DFT results

SnPbCSi in Pmm2, (1+1) SL by r2SCAN => calculated energy band gap 0.00 eV
ordered WS1.5Te0.5 in P3m1 by rev-vdW-DF2 => calculated energy band gap 0.50 eV
CdCl2, sheet, two layers, turned 180°, Cl over Cl by HSE03 => calculated energy band gap 4.98 eV
lead bismuth telluride PbBi2Te4, free-standing 2D crystal by LDA => calculated energy band gap 0.93 eV
lanthanum scandium aluminum oxide LaScAl2O6 in P4/mmm, (1+1) SL by HSEsol => calculated energy band gap 3.41 eV
molybdenum(IV) selenide, free-standing 2D crystal, bilayer, 180° twist, Se on top of Mo by HSE06@PBE => calculated energy band gap 1.69 eV
PbSiC2 in P63mc by PBEsol => calculated energy band gap 0.35 eV
TaWN in P3m1, 3 + 3 superlattice by LDA => calculated energy band gap 0.00 eV
germanium carbide, free-standing 2D crystal, parallel-stacked bilayer with C in the hollow position by GFN1-xTB (tight binding) => calculated energy band gap 2.26 eV
LiGaS2 in P-3m1 by GW (G0W0 from PBE) => calculated energy band gap 2.43 eV; vs measured: LiGaS2 (orthorhombic Pna21): band gap 4.15 eV (single crystal, optical absorption)
molybdenum(IV) telluride, free-standing 2D crystal, double layer, 180° relative rotation, Te facing a hollow of the other layer by rev-vdW-DF2 => calculated energy band gap 1.09 eV
tungsten(IV) telluride, free-standing 2D crystal, 2L, parallel, top-layer Te over bottom-layer W by HSE06 (remark: doubtful: the step to a band edge, which was taken from another method's bands, may not hold here) => calculated energy band gap 1.56 eV
ordered In0.25Al0.75P in Amm2 by PBEsol+D3 => calculated energy band gap 1.30 eV
Bi2Se2Te, free-standing 2D crystal by PBE+D3(BJ) => calculated energy band gap 1.18 eV
silver yttrium indium telluride Ag2YInTe4 in I-4, (1+1) SL by HSE06@PBE => calculated energy band gap 1.93 eV
ordered InI0.5Br0.5 in Amm2, (1+1) SL by HSE06@PBE => calculated energy band gap 1.18 eV
zirconium disulphide, free-standing 2D crystal, bilayer, 0° twist, S over deeper-lying S by HSEsol => calculated energy band gap 1.74 eV
GaB2N3 in P3m1 by HSE06@PBE => calculated energy band gap 4.02 eV
hexagonal trisodium phosphide in P63/mmc by r2SCAN+D3(BJ) => calculated energy band gap 0.98 eV
Ca4P2O in I4/mmm by PBE0@PBE => calculated energy band gap 2.85 eV
vacancy-ordered double perovskite cesium chlorostannate in Fm-3m by r2SCAN => calculated energy band gap 3.20 eV; vs measured: band gap 3.9 eV (vacancy-ordered double perovskite)
Hf2Zr2CN3 in Cm, 4 + 4 superlattice by MS2 => calculated energy band gap 0.00 eV
ordered In0.5Ga0.5Te, free-standing 2D crystal, bilayer, 180° twist, Te on top of Ga by PBEsol+D3(BJ) => calculated energy band gap 0.83 eV
Ni2SeS in P-6m2, 1 + 1 superlattice by PBE => calculated energy band gap 0.00 eV